First-principles data

Calculations on AgSnF6 in P-1, #2 ((001) in-plane biaxial strain of +1.5%) with DFT-r2SCAN (remark: doubtful: two programs disagree under PBEsol) yield an a-axis lattice constant of 5.240 angstrom and a length of lattice vector b of 5.244 angstrom. As measured, AgSnF6 (P-1) has a = 5.204, b = 5.253, c = 5.632 Å (powder, on the paper's own axes).
Calculations on AgCuMgSnTe4 in I-4, #82 (-1% [001] uniaxial strain) with DFT-r2SCAN yield an a-axis lattice constant of 6.390 angstrom, a unit-cell parameter c of 12.41 angstrom, a ρ of 5.407 g/cm³, a mean nearest-neighbour distance of 2.658 angstrom, a shortest Te–neighbor distance in the first coordination shell of 2.572 angstrom and a longest Te–X distance (X = first-shell neighbor) of 2.821 angstrom.